We ran PBE0@PBE on the Ga3PAsSb(010) surface [No. 8] (4.1 Å thick) and found that its electron affinity is 3.09 eV.
We ran r2SCAN meta-GGA on the ordered Sc0.25In0.25Al0.5N(11-20) surface [No. 156] (5.0 Å thick) and found that its electron affinity is 3.34 eV.
We ran rev-vdW-DF2 on a nanosheet of ordered GeS0.5Se0.25Te0.25 [No. 8] (2 layers thick) (remark: doubtful) and found that its electron affinity is 4.00 eV.
We ran PBE+D3(BJ) on a nanosheet of SbGaSe2S (remark: doubtful) and found that its electron affinity is 4.80 eV.
When the ordered Sn0.5Si0.5O2(110) surface [No. 20] (15.3 Å thick) is calculated with DFT (PBEsol), the electron affinity is 5.77 eV.
We ran r2SCAN+rVV10 on the (010) surface of ScAlN2 [Pna21] (10.3 Å film) and found that its electron affinity is 1.82 eV.
We ran HSE06 hybrid DFT on the ordered SnS0.5Se0.5(11-20) surface [No. 166] (4.1 Å thick) and found that its electron affinity is 3.42 eV.
When a (110)-cut slab of GaN (thickness: approx. 10 Å) is calculated with DFT (PBE), the electron affinity is 3.96 eV.
When the ordered CuIn0.5Al0.5O2(10-10) surface [No. 164] (13.3 Å thick) is calculated with DFT (PBEsol), the electron affinity is 4.51 eV.
We ran LAK on a nanosheet of GeBi2Se2Te2 [No. 160] (1L nanosheet) (remark: doubtful) and found that its electron affinity is 4.39 eV.
When a (100)-cut slab of GaAlO3 (approximately 12 Å thick, indexed in the ordered unit cell, with In on the outermost Al sites) is calculated with DFT (PBE), the electron affinity is 4.13 eV.
We ran HSE06 hybrid DFT on the Al3As2Sb(100) surface [No. 44] (6.2 Å thick) and found that its electron affinity is 4.93 eV.
When the (100) surface of SnSi2Ge3 [I-4m2] (6.1 Å film, hydrogen-capped) is calculated with DFT-LDA, the electron affinity is 3.26 eV.
When the (11-20) surface of Cd2Zn3S3Se2 [R3m] (3.9 Å film) is calculated with DFT (PBE), the electron affinity is 3.43 eV.
We ran DFT (PBEsol) on the (11-20) surface of AuInTe2 [P3m1] (9.1 Å film) and found that its electron affinity is 4.21 eV.
When a nanosheet of W3S3TeSe2 [No. 8] (1L nanosheet) is calculated with HSE06@PBE (remark: doubtful), the electron affinity is 3.93 eV.
We ran rSCAN on the lonsdaleite-type Sn(0001) surface (H-passivated thin film, t = 7.6 Å) and found that its electron affinity is 4.36 eV.
We ran HSE06@PBE on a nanosheet of BiSbSeTe2 [No. 11] (2 layers thick) and found that its electron affinity is 4.31 eV.
When the ordered Cd0.5Zn0.5O(11-20) surface [No. 156] (6.9 Å thick) is calculated with HSE03, the electron affinity is 4.66 eV.
We ran MS2 on a nanosheet of Bi2Te2Se [No. 166] (1L nanosheet) and found that its electron affinity is 4.48 eV.
When a nanosheet of I-Cu2WS4 [No. 121] (1L nanosheet) is calculated with DFT-LDA, the electron affinity is 4.15 eV.
We ran DFT (PBEsol) on the wurtzite ZnSe(11-20) surface [No. 186] (8.1 Å thick) and found that its electron affinity is 3.89 eV. In experiments on ZnSe (F-43m), the electron affinity is 4.09 eV (approximate value).
When the Au2O3(010) surface [No. 43] (12.8 Å thick) is calculated with r2SCAN meta-GGA, the electron affinity is 6.28 eV.
We ran DFT (PBEsol) on the Pb3S2Se(110) surface [No. 139] (9.0 Å thick) and found that its electron affinity is 3.62 eV.
When the wurtzite Si0.5Ge0.5(11-20) surface (H-passivated thin film, t = 11.9 Å) is calculated with DFT (PBEsol), the electron affinity is 3.40 eV.
We ran DFT (PBE) on the IrSi(001) surface [No. 198] (4.7 Å thick) and found that its electron affinity is 4.73 eV.
When the (001) surface of tetragonal scheelite BiVO4 [I41/a] (11.6 Å film) is calculated with r2SCAN meta-GGA, the electron affinity is 5.04 eV.
We ran DFT (PBEsol) on the cotunnite SrF2(001) surface (3.7 Å thick) and found that its electron affinity is 1.56 eV.
We ran HSEsol on a nanosheet of HfSSe (remark: doubtful) and found that its electron affinity is 4.91 eV.
When a nanosheet of rhombohedral GeSe [No. 160] (1L nanosheet) is calculated with DFT (PBE) (remark: doubtful), the electron affinity is 3.32 eV. In the lab, GeSe (Pnma) shows an electron affinity of 4.27 eV (ionisation energy less the band gap).
We ran rSCAN on the (010) surface of SrSnS2 [P21/c] (17.5 Å film) and found that its electron affinity is 2.25 eV.
We ran r2SCAN+D3(BJ) on a sheet of Sb4SeTe5 [C2/m] (2 layers) and found that its electron affinity is 4.33 eV.